Simulation summary

We ran PBEsol on Pb$_4$Bi$_2$O (I4/mmm) and found that its V/N is 28.5 Å³ per atom. When Ti3Mo2Al (P4/mmm) is calculated with PBEsol, the V/N is 15.6 Å³ per atom. When Cu$_3$Bi (P6$_3$/mmc) is calculated with PET-OMAD-S (machine-learned potential), the V/N is 15.5 Å³ per atom. When BaScAuTe3 (Cmcm) (-1.6% biaxial strain in the (001) plane) is calculated with PBEsol, the V/N is 28.4 Å³ per atom. When NbIrSi (Pnma) is calculated with HSE06, the V/N is 14.6 Å³ per atom. Measurements on it find a volume of 14.76 Å³/atom (diffraction). When Ni$_3$AuSn$_2$ (P3m1) is calculated with r2SCAN, the V/N is 16.6 Å³ per atom. When HfZrTiSe$_6$ (P312) ((0001) plane strained biaxially by +1%) is calculated with r²SCAN+D3(BJ), the V/N is 24.6 Å³ per atom. We ran SevenNet-l3i5 (machine-learned potential) on chalcopyrite silver aluminium selenide and found that its V/N is 25.4 Å³ per atom. Experiment gives it a volume of 23.83 Å³/atom (diffraction). We ran r2SCAN on W$_2$CoNi$_4$Cu (P4/mmm) and found that its V/N is 11.8 Å³ per atom. When Pb$_5$S$_2$SeTe$_2$ (I4mm) is calculated with PET-MAD-S 1.6 (machine-learned potential), the V/N is 31.3 Å³ per atom. When Rb$_2$PbGe$_2$Te$_4$ (C2/m) is calculated with r2SCAN, the V/N is 35.6 Å³ per atom. When Fe$_3$As (P6$_3$/mmc) (all spins aligned parallel) is calculated with PBEsol, the V/N is 11.5 Å³ per atom. We ran PBEsol on Ru$_3$PtNi$_2$ (P3m1) and found that its V/N is 12.8 Å³ per atom. We ran PET-OMat-S+D3(BJ) (machine-learned potential) on CH$_7$P$_7$O$_4$ (Pc) and found that its V/N is 14.1 Å³ per atom. When ScCoF6 (R-3) is calculated with r2SCAN, the V/N is 13.2 Å³ per atom. When L12 PdCu$_3$ (ε_[001] = +1%, uniaxial) is calculated with PBEsol, the V/N is 12.2 Å³ per atom. In the lab, unstrained PdCu3 (Pm-3m) shows a volume of 12.56 Å³/atom (diffraction). When Co$_2$Al$_3$ (P$\bar{3}$m1) ((11$\bar{2}$0) plane strained biaxially by +2%) is calculated with r2SCAN, the V/N is 13.7 Å³ per atom. When Sr2ZnWO6 (Fm-3m) is calculated with PET-OMat-S (machine-learned potential), the V/N is 13.1 Å³ per atom. Measurements on it find a volume of 12.59 Å³/atom (diffraction). When Zr$_2$ScRh$_3$ (Immm) is calculated with r2SCAN, the V/N is 17.6 Å³ per atom. When zinc hexafluorotitanate (ZnTiF$_6$) (Fm$\bar{3}$m) (P = 8 GPa) is calculated with PBEsol, the V/N is 13.6 Å³ per atom. When Mn$_3$WO$_6$ (R$\bar{3}$) is calculated with PET-OMat-S (machine-learned potential) (remark: not the ground state), the V/N is 12.6 Å³ per atom. Experimentally, it has a volume of 11.96 Å³/atom (diffraction). When Sc$_6$Zn$_7$ (R$\bar{3}$m) is calculated with PBEsol, the V/N is 17.6 Å³ per atom. When Ru$_5$CoNi$_2$ (I4/mmm) is calculated with PET-OMat-S (machine-learned potential), the V/N is 12.8 Å³ per atom. We ran r2SCAN on ScIn$_2$Al$_2$As$_5$ (R3m) and found that its V/N is 26.1 Å³ per atom. We ran PBEsol on W$_3$CrO$_{12}$ (Cm) (P = 20 GPa) and found that its V/N is 12.3 Å³ per atom. When Rh2NiCu5 (C2/m) is calculated with PBEsol, the V/N is 12.0 Å³ per atom. When Pb$_2$CdSnS$_4$ (R$\bar{3}$m) is calculated with SevenNet-l3i5 (machine-learned potential), the V/N is 24.9 Å³ per atom. When CdRhCl$_6$ (R$\bar{3}$) is calculated with PBEsol, the V/N is 21.7 Å³ per atom. We ran SevenNet-0 (machine-learned potential) on HfZr$_3$SiO$_{10}$ (R3m) and found that its V/N is 10.7 Å³ per atom. When Cd$_4$MgHgSe$_4$Te$_2$ (Pmm2) (P = 6 GPa) is calculated with r²SCAN+rVV10, the V/N is 27.3 Å³ per atom. When Hf$_4$Te$_5$S$_3$ (Cm) is calculated with rev-vdW-DF2, the V/N is 28.1 Å³ per atom. We ran rev-vdW-DF2 on TaW$_3$SSe$_7$ (P3m1) and found that its V/N is 20.6 Å³ per atom.